Simulation summary

## orthorhombic LiSiNO (space group Pca2₁, No. 29), neutral missing nitrogen atom (v_N), 32-atom host supercell, chemical potentials taken from the elemental phases
SevenNet-0 (machine-learned potential) results
defect formation energy: 5.10 eV

## monoclinic WMo₃S₅Se₃ (space group Pm, No. 6), neutral missing molybdenum atom (v_Mo) (next to 4 S and 2 Se), 24-site supercell
r2SCAN+rVV10 results
calculated gap between filled and empty levels: 0.072 eV

## tetragonal vanadyl molybdate (VMoO₅) (space group P4/n, No. 85)
r2SCAN+D3(BJ) results
largest spin moment on one atom: 0.649 μB
observed: ordered moment = 0.41 μB (for V, 2 K, neutron powder diffraction)

## InAlN2 (space group Pm)
SevenNet-0 (machine-learned potential) results
volume: 13.2 Å³ per atom

## rhombohedral Li₂Ag (112̄0) (space group R3m, No. 160), t_film = 5.9 Å
PBEsol results
work function: 3.05 eV

## cubic Ba₂ZrTiO₆ (space group Fm3̄m, No. 225), neutral interstitial zirconium (Zrᵢ), 30-site supercell
LDA+U results
remark: doubtful
net spin moment of the cell: 0.006 μB

## trigonal Ge₂Si (space group P3m1, No. 156), neutral missing silicon atom (v_Si) (site 4 of 4), 36-site supercell
PBEsol results
mean outward shift of the defect site's first shell of neighbours: -0.535 Å
largest shift of a host atom: 1.914 Å

## monoclinic SnSi₂Ge₃ (space group Cm, No. 8), neutral missing germanium atom (v_Ge) (site 4 of 4), 36-site supercell
PBE results
remark: doubtful
net spin moment of the cell: 0.250 μB
largest spin moment on one atom: 0.040 μB

## monoclinic InGaAl₄P₄As₂ (space group C2, No. 5)
r2SCAN results
mean distance from Ga to its 4 nearest neighbours: 2.407 Å
mean distance from In to its 4 nearest neighbours: 2.559 Å

## ScSbSe2Te (space group R3m), sheet, 1 layer
PBE+D3(BJ) results
energy of formation: -0.73 eV per atom

## L11 PtCu, neutral platinum antisite on the copper site (Pt_Cu), 32-atom supercell, Pt-rich conditions
PET-OMat-S (machine-learned potential) results
defect formation energy: -0.07 eV

## sillimanite (Al2SiO5) (space group Pnma), Sn substituting for Al (4-fold site), 1 in 8
PBEsol results
lattice constant a: 7.588 Å
lattice constant b: 5.803 Å
lattice constant c: 7.765 Å
mean distance from the doped site to its 4 nearest neighbours: 2.053 Å
change in volume per atom: 2.100 %

## GaAlN2 (space group Pmn21)
PET-OMAD-S+D3(BJ) (machine-learned potential) results
volume: 10.7 Å³ per atom

## rhombohedral InBP₂ (space group R3m, No. 160)
MACE-MPA-0 (machine-learned potential) results
elastic constant C44: 23.90 GPa

## cubic Be₂MnCo (110) (space group Fm3̄m, No. 225), t_film = 3.7 Å
PBEsol results
calculated band gap: 0.00 eV

## tetragonal TiRu₂Al (space group P4/mmm, No. 123), neutral ruthenium antisite on the aluminum site (Ru_Al), 32-site supercell
r2SCAN results
remark: doubtful: the average over energy may be far from the value at the Fermi level itself, and can even change the other way
density of states within about 0.4 eV of the Fermi level: 0.536 states/eV per atom